Computed values

[LAK] benitoite (BaTiSi3O9): heat of formation = -3.21 eV/atom
[PBE+D3] YB6 in Pm-3m: average volume per atom = 9.6 A^3/atom
[HSEsol] rutile SnO2 in #136: theoretical E_g (direct) = 3.07 eV; vs experiment: band gap 3.7 eV (rutile)
[r2SCAN+rVV10] AlI3 in #14: E_coh = 2.76 eV/atom; vs experiment: cohesive energy 2.46 eV per atom (heats of formation)
[r2SCAN0] BaTi5O11 in P21/c: average volume per atom = 11.6 A^3/atom; vs experiment: volume 11.77 Å³/atom (diffraction)
[HSE06+D3] zircon DyVO4: c33 = 346 GPa, c44 = 51.5 GPa, c66 = 17.4 GPa; vs experiment: C66 15 GPa (tetragonal I4_1/amd, 298 K, Brillouin scattering)
[r2SCAN+rVV10, at 300 K with vibrations] rock-salt YbSe in Fm-3m: average volume per atom = 24.5 A^3/atom; vs experiment: volume 22.67 Å³/atom (diffraction)
[PBE+D3] ilmenite-type NiTiO3 (remark: D3 may have made this false): heat of formation = -2.10 eV/atom; vs experiment: formation enthalpy -1202.4 kJ/mol (298 K)
[revPBE] CoP3 in Im-3: cell parameter a = 7.757 angstrom; vs experiment: a = 7.707 Å
[r2SCAN+rVV10] tetragonal Na3SbS4 in #114 (remark: without LO-TO splitting): top zone-centre optical mode = 393 cm⁻¹
[r2SCAN+D4] ZnAl2O4 spinel in #227: incompressibility = 216 GPa; vs experiment: bulk modulus 209 GPa (gahnite, single crystal, adiabatic, natural crystal, ultrasonic)
[r2SCAN0] hardystonite (Ca2ZnSi2O7): cell parameter a = 7.779 angstrom, cell parameter along the c axis = 4.975 angstrom; vs experiment: a = 7.87, c = 5.01 Å (melilite, 298 K, X-ray diffraction)
[vdW-DF3-opt2] rock-salt EuS: incompressibility = 59 GPa; vs experiment: bulk modulus 61.5 GPa (NaCl-type (B1), X-ray diffraction under pressure)
[AM05] hcp Hf in #194: shear modulus of a randomly oriented polycrystal = 57.5 GPa, tensile modulus (isotropic) = 148 GPa, ν (polycrystalline) = 0.285, c11 = 191 GPa, c12 = 74.4 GPa, c13 = 72.7 GPa; vs experiment: shear modulus 54.2 GPa (hcp, 293 K), Young's modulus 143 GPa (hcp), Poisson's ratio 0.3 (97.0 wt% Hf, 2.8 wt% Zr), C11 181 GPa (hcp, single crystal), C12 77.2 GPa (hcp, single crystal, 298 K, contains 4.1 mass% Zr), C13 65.8 GPa (hcp, single crystal, 73 K, contains 4.1 mass% Zr)
[optB86b-vdW] defect chalcopyrite HgIn2Se4: average volume per atom = 28.9 A^3/atom; vs experiment: volume 28.00 Å³/atom (diffraction)
[r2SCAN+D3] type-IX clathrate Ba6Ge25: average volume per atom = 24.8 A^3/atom